Compound; Space group; System; Method; Remark; Result; measured
AuRhSe2; P63/mmc; -; DFT (LDA); -; average volume per atom 21 Å^3/atom; -
orthorhombic hafnium gallium boride (HfGaB4); Immm, no. 71; -; DFT (PBEsol); -; DOS within ~0.2 eV of EF 0.186 states/eV per atom; -
CuAg3Cd2Ge2S2Te6; P1; at 2 GPa; hybrid DFT (HSE06); -; "longest Cd–X distance (X = first-shell neighbor) 2.855 Å; volume change -3.955 %"; -
AgTlO2; R-3m; +1.2% biaxial strain in the (11-20) plane; DFT (r2SCAN); -; "unit-cell parameter c 19.43 Å; mass density 8.670 g/cm3; ⟨dNN⟩ 2.135 Å; d_min(Ag–first shell) 2.086 Å; longest Ag–X distance (X = first-shell neighbor) 2.086 Å; strain along the (11-20) plane normal -1.361 %"; unstrained AgTlO2 (3-layer polytype, R-3m): a = 3.568, c = 18.818 Å (powder)
triclinic AsF4; P1, no. 1; -; vdW-DF-C09; doubtful; mh* (harmonic average over directions) 5.504 m₀; -
tetragonal CrNb2CN2; I4/mmm, no. 139; -; DFT (r2SCAN); -; magnetic moment per atom 0.4 μ_B/atom; -
monoclinic gold nickel sulfide (AuNiS2); C2/c, no. 15; -; MACE-MPA-0 (machine-learned potential); -; E_f -0.2 eV/atom; -
monoclinic calcium hafnium platinum oxide (Ca4HfPtO8); P2/m, no. 10; -4.5% biaxial strain parallel to (010); v2-sregTM; -; calculated energy band gap 1.1 eV; -
hexagonal BaSrNH; P6_3mc, no. 186; -; r2SCAN+D3(BJ); -; average volume per atom 22 Å^3/atom; -
triclinic CuAg3C4N4S4; P1, no. 1; -; DFT (PBEsol); -; me* 0.67 m₀; -
rhombohedral intermetallic WNb2Co; R-3m, no. 166; -; DFT (r2SCAN); -; "mass density 11.08 g/cm3; ⟨dNN⟩ 2.756 Å; lattice parameter a 2.790 Å; unit-cell parameter c 28.60 Å; average nearest-neighbor distance at the 12-coordinate Nb site 2.834 Å"; -
monoclinic intermetallic Pd3In4; C2/m, no. 12; -; DFT (PBEsol); -; DOS within ~0.2 eV of EF 0.411 states/eV per atom; -
stannite Cu2CdSiTe4; I-42m, no. 121; -1.5% biaxial strain parallel to (100); DFT (PBEsol); -; calculated min. direct gap 0.376 eV; -
tetragonal intermetallic Ni9ZnBi2; P4/mmm, no. 123; -; vdW-DF2; -; E_f 0.2 eV/atom; -
tetragonal intermetallic Ta4Nb5; I4/mmm, no. 139; -; PET-OMAD-S (machine-learned potential); -; bulk modulus 159 GPa; -
trigonal Cd2Mg4Se3Te3; P3m1, no. 156; -; hybrid DFT (HSE06); -; average volume per atom 31 Å^3/atom; -
monoclinic silver aluminum phosphide (Ag8Al2P); C2/m, no. 12; in the unit cell of Pd8Al2P; DFT (LDA); -; DOS within ~0.4 eV of EF 0.300 states/eV per atom; -
Pd2CuIn; P4/mmm; -; DFT (r2SCAN); -; "lattice parameter a 4.062 Å; unit-cell parameter c 3.695 Å; mass density 10.66 g/cm3; ⟨dNN⟩ 2.746 Å"; -
ScTe2; Immm; +0.5% uniaxial strain along [010]; DFT (r2SCAN); doubtful; energy relative to the unstrained structure 0.239 meV atom⁻¹; -
cubic intermetallic ZrMn4In; F-43m, no. 216; up-up-down-down antiferromagnetic order; TASK; -; "DOS within ~0.2 eV of EF 0.842 states/eV per atom; maximum atom-resolved spin moment 2.985 μ_B"; -
triclinic C10H8Br2F2N2Pd; P-1, no. 2; pressure: 1 GPa; rev-vdW-DF2; doubtful; me* 2.44 m₀; -
tetragonal intermetallic TiMoRu2; P4/mmm, no. 123; -; TPSS; doubtful: the average over energy may be far from the value at the Fermi level itself, and can even change the other way; DOS within ~0.2 eV of EF 0.745 states/eV per atom; -
rhombohedral intermetallic Ni3CuAl3; R3m, no. 160; -; SevenNet-0 (machine-learned potential); -; bulk modulus 147 GPa; -
monoclinic strontium gold oxide (SrAuO2); C2/m, no. 12; uniaxial strain ∥ [010]: -0.5%; DFT (PBEsol); -; average volume per atom 16 Å^3/atom; -